- triclinic AgCs2SbF11 (space group P1, #1): r2SCAN meta-GGA crystallographic density Dx 4.26 g/cm3, E_compound − E_competing phases 36 meV per atom, cohesive energy per atom 3.35 eV atom⁻¹
- sulvanite-type TaCu3S4 (space group P-43m, #215): r2SCAN meta-GGA crystallographic density Dx 5.01 g/cm3, cohesive energy per atom 4.65 eV atom⁻¹
- cinnabar HgTe: r2SCAN+rVV10 −ΔE_rxn for O2 uptake 3.06 eV per molecule, first-step gravimetric O2 capacity 9.7 %
- triclinic Si2H5O2Cl (space group P1, #1): r2SCAN+rVV10 heat of formation -0.99 eV atom⁻¹
- orthorhombic Sr2BrClF2 (space group Pmma, #51): GGA-PBE average volume per atom 21.6 Å³ per atom
- rhombohedral PtHg2F6 (space group R-3, #148): HSE06 hybrid DFT average volume per atom 18.9 Å³ per atom
- LaCrS3 (space group Pnma): r2SCAN+rVV10 net magnetic moment μ 0.00 Bohr magnetons per atom
- RbSmS2 (space group R-3m): r2SCAN+rVV10 heat of formation -2.15 eV atom⁻¹
- cubic CuAgRb2Cl6 (space group Fm-3m, #225): r2SCAN+rVV10 (remark: the magnetic order is undecided) maximum magnetic moment on an individual atom 0.14 μ_B, volume magnetization μ0M 0.00 T, abs(P(EF)) 0.0 %, energy change from FM to the most stable non-FM ordering -1 meV per magnetic atom
- tetragonal CaGeF6 (space group P42/mcm, #132): DD-r2SCANH with spin-orbit coupling smallest vertical gap relative to the band gap Eg, both from DD-r2SCANH 0.00 eV
- orthorhombic SnZrS3 (space group Pnma, #62): GGA-PBE net magnetic moment μ 0.00 Bohr magnetons per atom
- rhombohedral V2Na2B2O9 (space group R-3, #148): r2SCAN meta-GGA net magnetic moment μ 0.00 Bohr magnetons per atom
- MgCdSe2 (space group I-42d): r2SCANh heat of formation -1.16 eV atom⁻¹
- rhombohedral NiMgLa2O6 (space group R-3, #148): r2SCAN meta-GGA crystallographic density Dx 6.66 g/cm3, cohesive energy per atom 5.95 eV atom⁻¹
- orthorhombic GeO2 (space group Cmcm, #63): HSE06 hybrid DFT average volume per atom 10.8 Å³ per atom; vs measured: GeO2 (P42/mnm): volume 9.26 Å³/atom (diffraction)
- triclinic MoSr3O6 (space group P-1, #2): r2SCAN meta-GGA crystallographic density Dx 5.14 g/cm3, E_compound − E_competing phases 31 meV per atom, cohesive energy per atom 5.65 eV atom⁻¹
- orthorhombic AlPd9 (space group Cmmm, #65): GGA-PBE crystallographic density Dx 10.81 g/cm3, E_compound − E_competing phases 8 meV per atom, cohesive energy per atom 3.95 eV atom⁻¹, total DOS at the Fermi energy 1.38 per eV per atom
- Cs3OI (space group Pm-3m): HSE06 hybrid DFT calculated Eg^dir 1.64 eV
- Cs2ZnBrCl3 (space group Pnma): HSEsol heat of formation -1.81 eV atom⁻¹
- rhombohedral Pb6Pd6Li5 (space group R-3, #148): r2SCAN meta-GGA net magnetic moment μ 0.00 Bohr magnetons per atom
- rhombohedral BaZrB2O6 (space group R-3, #148): r2SCAN meta-GGA crystallographic density Dx 4.37 g/cm3, E_compound − E_competing phases -29 meV per atom, cohesive energy per atom 6.89 eV atom⁻¹
- triclinic Fe3NiO6 (space group P1, #1): r2SCAN+U (remark: the magnetic order is undecided) net magnetic moment μ 0.40 Bohr magnetons per atom
- Ga8B9N9Se8 (space group R-3m): r2SCAN+rVV10 calculated bandgap 2.04 eV
- monoclinic SrP2O6 (space group C2, #5): r2SCAN meta-GGA average volume per atom 14.2 Å³ per atom; vs measured: SrP2O6 (P21/c): volume 13.76 Å³/atom (diffraction)
- BeGa2O4 (space group Pm): r2SCAN meta-GGA crystallographic density Dx 4.50 g/cm3, E_compound − E_competing phases 78 meV per atom, cohesive energy per atom 5.24 eV atom⁻¹
- monoclinic Co3Tl8Cl14 (space group C2, #5): r2SCAN+U+rVV10 (remark: the magnetic order is undecided) net magnetic moment μ 0.12 Bohr magnetons per atom
- LiCo5 (space group P-62m): r2SCAN meta-GGA maximum magnetic moment on an individual atom 1.89 μ_B, volume magnetization μ0M 1.56 T, abs(P(EF)) 66 %, energy change from FM to the most stable non-FM ordering 140 meV per magnetic atom
- LiCaC2N (space group C2/m), no spin: r2SCAN meta-GGA crystallographic density Dx 2.28 g/cm3, cohesive energy per atom 5.29 eV atom⁻¹
- monoclinic CoMoO5P (space group C2/c, #15): r2SCAN+U net magnetic moment μ 0.00 Bohr magnetons per atom
- hexagonal MoO3 (space group P63/m, #176): r2SCAN+rVV10 average volume per atom 15.0 Å³ per atom; vs measured: MoO3 (Pnma): volume 12.68 Å³/atom (diffraction)
- tetragonal NaLiB2F8 (space group I-4, #82): r2SCAN meta-GGA heat of formation -3.13 eV atom⁻¹
- hexagonal RaCaCO3F2 (space group P63/mmc, #194): GGA-PBEsol net magnetic moment μ 0.00 Bohr magnetons per atom